DFT results

According to PBE+D3(BJ), Ta2WMoSe8 (No. 25) has a cell volume per atom of 20.5 Å³ per atom.
According to PBE+D3, In3SbBi2 (No. 25) (-2% biaxial strain parallel to (001)) has a cell volume per atom of 30.2 Å³ per atom.
At the DFT (PBE) level, ordered GaAs0.4Sb0.6 (No. 160) (-1.5% [0001] uniaxial strain) shows a cell volume per atom of 27.3 Å³ per atom.
At the MEAM (force field) level, Pt5Al3 (No. 55) shows a cell volume per atom of 14.3 Å³ per atom.
As measured, unstrained Sc (P63/mmc) has a volume of 24.81 Å³/atom (diffraction). According to PET-MAD-S 1.6 (machine-learned potential), Sc (No. 166) (-1% biaxial strain parallel to (0001)) has a cell volume per atom of 24.9 Å³ per atom.
According to PET-OMat-S (machine-learned potential), SrMnSbF (No. 129) (remark: doubtful: it relaxed to a cell whose proportions differ from the given one's by over 8%) has a cell volume per atom of 23.9 Å³ per atom.
According to SevenNet-l3i5 (machine-learned potential), Sr3Hf2ZrO9 (No. 123) (-1.5% biaxial strain parallel to (001)) has a cell volume per atom of 14.1 Å³ per atom.
At the SCAN level, TaNbAsP (No. 44) (-3.6% biaxial strain parallel to (010)) shows a cell volume per atom of 15.8 Å³ per atom.
According to EAM (force field), CoPt3Ni2 (C2/m) (-1.5% biaxial strain in the (001) plane) has a cell volume per atom of 12.6 Å³ per atom.
In experiments on unstrained HgTe (F-43m), the volume is 33.50 Å³/atom (diffraction). According to DFT (PBE), HgTe (P3221) (+1% biaxial strain in the (0001) plane) has a cell volume per atom of 34.3 Å³ per atom.
At the GFN1-xTB (tight binding) level, ordered Ga0.5Al0.5As (No. 156) (+2% biaxial strain parallel to (0001)) shows a cell volume per atom of 23.5 Å³ per atom.
At the PET-OMat-S (machine-learned potential) level, Ag2InGaS4 (No. 82) shows a cell volume per atom of 23.6 Å³ per atom.
According to r2SCAN meta-GGA, ThIrCd (P-62m) has a cell volume per atom of 22.4 Å³ per atom.
At the PET-OMAD-S+D3(BJ) (machine-learned potential) level, W3MoS6Te2 (No. 6) (-0.75% biaxial strain parallel to (001)) shows a cell volume per atom of 18.1 Å³ per atom.
According to PET-OMat-S (machine-learned potential), Fe5Pt2Ni3 (No. 10) has a cell volume per atom of 12.4 Å³ per atom.
In the lab, SnO2 (P42/mnm) at ambient pressure shows a volume of 11.91 Å³/atom (diffraction). At the rigid-ion Morse (force field) level, rutile SnO2 (pressurized to 4 GPa) shows a cell volume per atom of 11.8 Å³ per atom.